DFT results

- GaIn2BP4 (space group Pm), neutral antisite gallium on the indium sublattice (site 1 of 2), cell size N_atoms = 32: r2SCANh calculated maximum bandgap in the neighbourhood of the Fermi energy 1.073 eV, calculated HOMO-LUMO energy gap ΔE_HL 1.073 eV
- Hf3SnS8 (space group P2/m): HSE06+D3(BJ) calculated maximum bandgap in the neighbourhood of the Fermi energy 1.145 eV, calculated HOMO-LUMO energy gap ΔE_HL 1.145 eV
- InScYN3 (space group P2/m): r²SCAN calculated maximum bandgap in the neighbourhood of the Fermi energy 1.473 eV, calculated HOMO-LUMO energy gap ΔE_HL 1.473 eV
- BiHg4S2Cl5 (space group P21), cadmium dopant on a mercury site (site 2 of 4), 1-in-8 replacement: HSE calculated maximum bandgap in the neighbourhood of the Fermi energy 3.160 eV, calculated HOMO-LUMO energy gap ΔE_HL 3.160 eV [expt.: undoped BiHg4S2Cl5 (P21): band gap = 2.52 eV (powder, diffuse reflectance)]
- zircon VLuO4, nickel dopant on a vanadium site, 1-in-6 replacement: r2SCAN+rVV10 calculated maximum bandgap in the neighbourhood of the Fermi energy 0.827 eV, calculated HOMO-LUMO energy gap ΔE_HL 0.000 eV [expt.: undoped VLuO4 (I41/amd): band gap = 3.79 eV (normal-incidence reflectance maximum)]
- W2S3Se (space group P1), Cl substituting for S (site 2 of 3), 1 in 18: HSE06+D3(BJ) calculated maximum bandgap in the neighbourhood of the Fermi energy 1.225 eV, calculated HOMO-LUMO energy gap ΔE_HL 0.000 eV
- ordered Ga0.375Al0.625N (space group Pm): HSEsol calculated maximum bandgap in the neighbourhood of the Fermi energy 4.568 eV, calculated HOMO-LUMO energy gap ΔE_HL 4.568 eV
- kesterite-type ZnCu2GeTe4, cadmium dopant on a zinc site, 1-in-4 replacement: PBE0-1/3+SOC (remark: doubtful) calculated maximum bandgap in the neighbourhood of the Fermi energy 1.629 eV